Crystal; Symmetry; Functional; Volume [Å³/atom]; measured
Bi3InSe6; Pm; r2SCAN+rVV10; 28.2; -
HfSe2I2; C2/m; HSE06+D3; 30.1; -
AuK5As2; P63/mmc; r2SCAN+rVV10; 33.5; volume = 34.15 Å³/atom (diffraction)
Sn7Ga16AgO32; Cm; r²SCAN; 14.6; -